Calculated properties

crystal; space group; case; functional; remark; result; measured
AlIrO4; I4_1md; at 7.5 gigapascals; r2SCAN; -; density of states within about 0.4 eV of the Fermi level 0.289 states/eV per atom; -
MnMoVGe; F-43m; -; SOGGA; not the ground state; formation energy -0.15 eV per atom; -
HfV2SiC4; P3m1; at 16 GPa; PET-OMAD-S (machine-learned potential); -; volume 11.0 Å³ per atom; -
AgEuTeF; P4/nmm; -; HSE06; -; largest spin moment on one atom 6.722 μB; -
BiCa2I; R-3m; P2/m atomic arrangement with 50% mixed pairs; r2SCAN; -; volume 36.0 Å³ per atom; -
AlScZn4O7; P6_3/mmc; -; mBJ; -; calculated band gap 3.64 eV; -
ordered Ga0.5Al0.5Se; P-6m2; -2% (0001) biaxial strain; PBEsol+D3(BJ); -; "hole mass (harmonic mean over directions) 0.311 m_e; energy relative to the unstrained cell 7.611 meV/atom; mean in-plane stress, positive in tension -2.590 GPa"; -
PbSi6CGe6; Cm; -; r2SCAN; -; formation energy 0.20 eV per atom; -
VMnIrRh; Pmmm; +3% biaxial strain in the (001) plane; PBEsol+DMFT; -; calculated band gap 0.00 eV; -
rock-salt beryllium oxide; -; -; revTPSS; -; volume 6.0 Å³ per atom; BeO (P63mc): volume 6.90 Å³/atom (diffraction)
ordered MgS0.6Se0.4; Cm; -; PBEsol; -; electron effective mass 0.22 electron masses; -
InAg2CuBa; I4mm; uniaxially strained by -3% along [001]; PBEsol; -; volume 23.3 Å³ per atom; -